As measured, Ti2N (P42/mnm) has a volume of 12.37 Å³/atom (diffraction). With GFN1-xTB (tight binding), we obtain for ε-Ti₂N an atomic volume of 12.3 Å³/atom.

Experimentally, MnF2 (P42/mnm) has a volume of 13.11 Å³/atom (diffraction). Calculations on the manganese fluoride MnF₂ in P4/nbm with PBEsol yield an atomic volume of 11.5 Å³/atom.

With SCAN, we obtain for the tantalum molybdenum nitride TaMo₂N₃ in R32 an atomic volume of 10.3 Å³/atom.

Calculations on Ga₄AlP₃As₂ in Imm2 with PET-OMAD-S (machine-learned potential) yield an atomic volume of 21.2 Å³/atom.

With r2SCAN, we obtain for Ge3SeTe2 in Pmmn an atomic volume of 25.9 Å³/atom.

With rVV10, we obtain for C6H14N4O4Se2 in P-1 an atomic volume of 10.5 Å³/atom.

With PBEsol, we obtain for the Ni-Pt-Ag-Cu compound NiPtAg₄Cu₁₀ in Pm (uniaxially strained by +3% along [001]) an atomic volume of 13.2 Å³/atom.

Calculations on SOBr₂ in P2₁/c (at a pressure of 1 GPa) with r2SCAN+D3(BJ) yield an atomic volume of 24.1 Å³/atom.